First-principles data

* ZB indium phosphide, Pt_i, neutral: PBEsol (partly with r2SCAN force constants) + T-matrix and Boltzmann transport (remark: the same calculation in r2SCAN missed its lab check; rough, as it's largely extrapolated to long waves; from a small supercell, whose images affect the defect strongly; rough, as an atom is too loosely held to be harmonic) phononic thermal conductivity at 300 K with 1 × 10²¹ defects per cubic centimetre 3.57 W/m·K
* rutile GeO2 (space group P42/mnm), Ga on Ge's site next to Si on Ge's site, charge +1, spin 1, about Cs symmetry, nucleus: O with 2 Ge at 1.86 to 1.87 Å and 1 Ga at 1.93 Å, 2.7 Å from the atom with the most spin, mean of 2 alike: PBEsol on HSE06 geometries (remark: not a gapped ground state in this method) isotropic ¹⁷O HFCC -0.13 MHz, ¹⁷O dipolar hyperfine coupling T (A∥ = a_iso + 2T) -2.73 MHz, quadrupolar coupling constant χ of oxygen-17 6.71 MHz, N↑ − N↓ in the atom's Voronoi cell 0.039 electrons
* Ag at the coincidence interface of Rh(111) with Ti-terminated TiN(111), one solute atom per 1.00 nm², matched at 16:13 surface cells, rotated by 13.9°, TiN strained by -0.4% and -0.4%: DFT-r2SCAN (remark: this method missed its lab check; an idealized interface, with no sites tried inside the TiN; the conductor would break within itself first) change in Griffith work of interfacial separation per solute atom (Rice-Wang, negative if embrittling), solute on the rhodium fracture surface -0.79 eV, change in work of separation per unit area (solute on the Rh fracture surface) -0.13 J/m2
* amorphous InGaZnO4 generated with a cooling rate of 270 K/ps, O atom (neighbours In at 2.05 Å (which has 5 O), Zn at 2.09 Å (5 O), In at 2.11 Å (5 O), In at 2.45 Å (6 O)), defect-free, quenched sample 6, 1 eV broadening, energy scale calibrated to ZnO's measured peak: r2SCAN with half a core hole (remark: not checked against measurements; a learned potential made the glass) O K-edge absorption cross section at the 1st of 3 peaks 0.85 Mb, σ_peak (O K-edge, 2nd of 3 peaks) 0.95 Mb, maximum cross-section of the 3rd of 3 peaks in the O K-edge absorption spectrum 0.99 Mb
* 4H-SiC(0001) with an overlayer of Al2O3, Al atom (bonded to 2 O at 1.77 to 1.79 Å, 1 C at 1.97 Å and 1 Al at 2.59 Å; 2.0 Å from the defect's centre; 1.1 Å into the amorphous Al2O3 from the interface at the C face (000-1) of 4H-SiC) at an O vacancy (charge -1; spin moment 1 μB; 1.8 Å into the amorphous Al2O3 from the interface at the C face (000-1) of 4H-SiC) in a stack: DFT-HSE06 (remark: one small model of the interface) net charge on Al from ground-state IAO population analysis 0.90 e
* amorphous SiO2 with a surface OH density of 4.1 nm⁻², band of the O-H stretch of weakly hydrogen-bonded OH bonded to Si (one mode per cell) at the reacting site after the step O-H* + O-Si(nPr)Cl2* → (O)2Si(nPr)Cl* + HCl (earlier: Si(nPr)Cl3 binds at O-H and loses Cl as HCl), 1.5 nm² cell: r2SCAN+rVV10 (remark: such values missed their lab check in r2SCAN+rVV10; one small patch, and a learned potential made the glass; the product may have lower forms; rough for a hydrogen-bonded group) anharmonic wavenumber estimated from a Morse potential 3587 cm⁻¹
* monoclinic HfO2 (space group P21/c), La on Hf's site next to Sc on Hf's site, charge -1, spin 1/2, about C1 symmetry, nucleus: Sc with 7 O at 2.03 to 2.63 Å, part of the defect, 2.04 Å from the atom with the most spin: DFT-HSE06 (remark: not checked against measurements; this charge is never the stable one) eQV_zz/h at the ⁴⁵Sc nucleus 13.3 MHz, EFG asymmetry parameter η 0.69
* dissociation of adsorbed MoCl5 into adsorbed MoCl4 and Cl on NH-precovered Mo(321) (10.8 NH per nm²), 1.11 nm² cell: rev-vdW-DF2 (remark: this method missed its lab check on clean surfaces' barriers; the saddle has no imaginary mode on a rigid slab; the layer rearranges into a higher form than its reference, and a lower one may exist) ETS − E(gas-phase reactant) -3.57 eV
* second transition structure for hydrolytic Si-N bond cleavage by aqueous H3O⁺ in the SiF3-N(SiH3)2 cluster model of silicon nitride, 6 further explicit waters, etchant at 1 mol/L, associative path; at this point: H transfer: B3LYP-D4/C-PCM internuclear distance of the scissile Si–N bond to the leaving group 1.731 angstrom, modulus of the imaginary frequency ωi 452 cm⁻¹
* bare hexagonal La2O3(0001), Mo atom (in F5Mo; bonded to 5 F, and to O of the surface) of reacted MoF6 (split into F5MoO (with O from the slab, on La) and F (on La)), coverage 0.83 per nm²: PBEsol ΔSCF on r2SCAN+rVV10 geometries (remark: not checked against measurements; other products may be lower; a little less sure, as it converged slowly; less sure for a transition metal in a compound) Mo 3d5/2 binding energy shift relative to Mo bonded to 6 F in gas-phase MoF6 -5.40 eV
* Sc solute at the fcc Cu Σ5 (001) twist boundary, substituting for Cu, 1.56 solute atoms per nm²: DFT-r2SCAN minimum Sc-Cu distance 2.70 angstrom, Bader charge of the Sc solute 1.58 e, solute-induced expansion normal to the boundary (relative to the clean boundary) 0.11 angstrom
* wurtzite AlN (space group P63mc), B on Al's site next to Mg on Al's site, charge +1, spin 1, about Cs symmetry, nucleus: N with 3 Al at 1.91 Å and 1 Mg at 2.35 Å, 5.21 Å from the atom with the most spin: DFT-HSE06 atomic p spin population ρp (PAW sphere) 0.440 electrons
* CoTi (space group Pm-3m): DFT-r2SCAN (remark: run without spin, though r2SCAN and PBEsol would make the crystal ferromagnetic) E_f -0.28 eV/atom [experimental value: formation enthalpy -82.6 kJ/mol (298 K, direct synthesis calorimetry)]
* CO loss from adsorbed Ir(hfac)(CO)2, Ir(hfac)(CO)2* → Ir(hfac)(CO)* + CO*, on Ir(211) at an Al precoverage of 4.4 nm⁻², 1.82 nm² cell, hfac: hexafluoroacetylacetonate: rev-vdW-DF2 (remark: this method missed its lab check on clean surfaces' barriers) ETS − E(gas-phase reactant) -5.18 eV
* alpha-alumina (space group No. 167), C_Al-C_Al pair, charge +4, Ci symmetry, local vibrational mode: the highest of 6, shared by the defect's C and C: DFT-r2SCAN (remark: its lab check passed, but had no case like this) ω_harm 1499 cm⁻¹, harmonic vibrational frequency with carbon-13 substituted for both of the defect's carbon-12 atoms 1457 cm⁻¹
* zinc-blende aluminum phosphide, Cr_Al, charge +1, 2 unpaired electrons, no free-carrier scattering: r2SCAN + T-matrix and Boltzmann transport (remark: this method missed its lab check on dopants that give free carriers; the defect's scattering is probably a little low; leaves out scattering by the defect's spin or reorientation) phononic thermal conductivity at 300 K with 1 × 10¹⁷ defects per cubic centimeter 106 W/m·K, lattice component of the thermal conductivity at 300 K with 1 × 10¹⁸ defects per cm³ 105 W/m·K, phonon thermal conductivity at 300 K and a defect density of 1 × 10¹⁹ cm⁻³ 98.2 W/m·K, phonon thermal conductivity at 300 K and a defect density of 1 × 10²⁰ cm⁻³ 67.0 W/m·K, phononic thermal conductivity at 300 K with 1 × 10²¹ defects per cubic centimetre 28.2 W/m·K
* zinc-blende cadmium telluride (space group No. 216), H_i-P_Te pair, charge 0, C3v symmetry, local vibrational mode: the 2nd highest of 4, a bend or wag of H across its bond to P, 2-fold degenerate: DFT-r2SCAN (remark: the structure may be metastable in r2SCAN) harmonic frequency shift on replacing the defect's hydrogen with deuterium -125.3 cm⁻¹, harmonic frequency ratio r = ω(H)/ω(D) for deuterium substitution of the defect's hydrogen 1.336
* Ru(Me-amd)(CO)2 adsorbed on Ru(10-15) precovered with 17.7 Si per nm², 1.69 nm² cell, Me-amd: N,N'-dimethylacetamidinate: r2SCAN+rVV10//rev-vdW-DF2 (remark: the same calculation in rev-vdW-DF2 missed its lab check on clean surfaces; the surface itself rearranges; the layer rearranges into a lower form than its reference; the layer is metastable) ΔE_form, energy zero set by solid Ru and CH4, NH3, H2O and H2 gases 5.86 eV, change in E_ads with respect to the pristine surface (positive = less strongly bound) 1.25 eV
* decomposition of adsorbed Ta((CH3)3CNH2)(NH) to adsorbed Ta(NH) and (CH3)3CNH2 on the nitrogen-terminated (10-11) surface of ε-TaN: r2SCAN+rVV10//rev-vdW-DF2 (remark: the same calculation in rev-vdW-DF2 missed its lab check) intrinsic activation energy of the surface step, from the adsorbed reactant 1.32 eV
* 3C-SiC (space group F-43m), C on Si's site next to N on C's site, 3C polytype, charge 0, spin 1/2, about C3v symmetry, nucleus: C with 4 Si at 1.88 to 1.89 Å, 4.39 Å from the atom with the most spin, mean of 3 alike: DD-PBE0 on HSE06 geometries isotropic HFCC for ¹³C 27.5 MHz, b(¹³C) (where A∥ = a + 2b) 0.85 MHz, N↑ − N↓ in the atom's Voronoi cell 0.012 electrons
* an α-In2Se3-type monolayer of AlInS3 (S-Al-S-In-S from the bottom), the polar form is the one with its fourfold metal below, in a form with sixfold metals and the middle anion centred (AbCaB), on the polar form's lattice: r2SCAN+rVV10 (remark: not checked against measurements) ΔE relative to the polar phase 355.92 meV per 5-atom cell
* amorphous ternary oxide containing indium and zinc in a mole ratio of 5 to 1, In atom (bonded to 5 O; to 6 O without the defect; 2.80 Å from the defect) at an O vacancy holding one H (charge -1; as H on metal; the missing O was bonded to 4 In; nearest metals In at 1.9 Å, In at 2.0 Å, In at 2.3 Å, In at 2.9 Å and Zn at 3.7 Å): DFT-r2SCAN (remark: not checked against measurements; a learned potential made the glass; it may ionize in a larger cell; metals trap two of the electrons, and in HSE06 such forms are almost never as stable as charge +1; without the cell's charged background, about 0.2 eV higher per unit of positive charge; with the core hole its sign may differ) In 1s XPS binding energy shift (initial-state approximation) referenced to the mean of all In sites in the defect-free film -0.12 eV, defect-induced initial-state shift in the In 1s binding energy of the same atom -0.03 eV
* bare β-Ga2O3(010), band of the Hf-O stretch of O bonded to Ga and Hf (mixed with the Ga-O stretch of O bonded to Ga and Hf; one mode per cell) at the reacting site after the step HfCl4 → HfCl3* + Cl*, 1.4 nm² cell: DFT-PBEsol (remark: other bonds also changed, which the equation doesn't show; the product may have lower forms) average bond length for the stretching mode 1.875 angstrom
* a-InGaZnO (In:Ga:Zn = 3:2:1), O atom (of a hydroxyl; neighbours In at 2.26 Å (which has 6 O), In at 2.28 Å (7 O), In at 2.39 Å (6 O), In at 2.54 Å (6 O); H at 0.981 Å; 0.98 Å from the defect) at interstitial H (charge +1; as a hydroxyl; nearest metals In at 2.6 Å, In at 2.7 Å, In at 2.7 Å, Ga at 2.8 Å and In at 3.0 Å), 1 eV broadening, energy scale calibrated to ZnO's measured peak: LAK with a full core hole on r2SCAN geometries (remark: such values missed their lab check; a learned potential made the glass) O K-edge XANES onset energy at σ = 0.25 Mb 533.54 eV, centroid energy of the O K-edge absorption spectrum between 528 and 548 eV 539.15 eV, O K-edge NEXAFS peak position (1st of 2) 535.7 eV, energy position of oxygen K-edge XANES peak 2 of 2 539.5 eV
* transition state of the gas-phase abstraction Ru(CH2CHCHCH2)(PhEt) + Br → Ru(cyclo[C(CHCH3)CHCHCHCHCH])(CH2CHCHCH2) + HBr, doublet path; PhEt: ethylbenzene: ωB97X-D3(BJ) modulus of the imaginary frequency ω‡ 534 cm⁻¹, sum of Hirshfeld charges on the atoms of the first reactant 0.26 e, net unpaired spin population on the atoms from the first reactant 0.88
* Al3InP4 (space group No. 215), Pt_i, an ordered alloy, with the pure elements as reservoirs: rev-vdW-DF2 with HSE06 band edges (remark: a lower state may be missing; not checked against measurements) energy of defect formation with the Fermi level at the gap centre 1.51 eV, stable charge state q at midgap EF 0.00 e
* O atom adsorbed on Rh(111) precovered with 1.9 methylcyclopentadienyl (MeCp) groups per nm², 1.57 nm² cell: rev-vdW-DF2 (remark: this method missed its lab check on clean surfaces; the clean surface's cell may differ in width) change in E_ads with respect to the pristine surface (positive = less strongly bound) 0.00 eV
* antipolar Hf0.5Zr0.5O2 (Pbca, No. 61) with 3.12% N occupancy of the anion positions and 1.56% of the O positions unoccupied to compensate, clamped to the polar phase's (111) plane at -2% biaxial strain, in its own lowest orientation, one quasi-random Hf16Zr16O61N2 cell: HSE06 on r2SCAN+rVV10 geometries (remark: not checked against measurements) calculated bandgap (counting any defect levels) 4.70 eV
* polar orthorhombic (Pca21) HfO2 with Ba on 3.12% of the cation sites and Mo on 3.12% of the cation sites, stress-free, one quasi-random Hf30BaMoO64 cell, single domain, axis 1 the long one and 3 along the polarization as counted from fluorite: DFT-HSE06 (remark: not checked against measurements; uncertain, as one strain is very soft; functionals disagree widely) piezoelectric strain coefficient d33 -7.9 pm/V
* wurtzite BeO (space group P63mc), Bi on Be's site: r2SCAN with HSE06 band edges (remark: such peaks were too low in GaN) PL peak position for radiative hole capture by the 0 charge state 5.06 eV
* Al2O3/Si(001), Si atom (bonded to 1 P at 2.29 Å and 3 Si at 2.36 to 2.44 Å; bonded to the added P; 1.7 Å into the Si from the interface) at a Si dangling bond (backed by three Si) with P in place of the Si (charge 0; 0.7 Å into the Si from the interface) in a stack: r2SCAN ΔSCF on HSE06 geometries (remark: atoms' shifts narrowly missed their lab check; one small model of the interface; the frozen core made Si's shifts 12% too large in test molecules) defect-induced shift in the Si 2p binding energy of the same atom 0.52 eV
* H located at the Σ7 (321)[-111] symmetrical tilt grain boundary in body-centred cubic W, one solute atom per 0.94 nm²: DFT-r2SCAN (remark: only its sign was checked against measurements) Rice-Wang strengthening energy per solute atom (positive = strengthening, negative = embrittling), solute left at its as-cleaved site -0.62 eV, ΔW_sep (solute at its as-cleaved surface site) -0.11 J/m2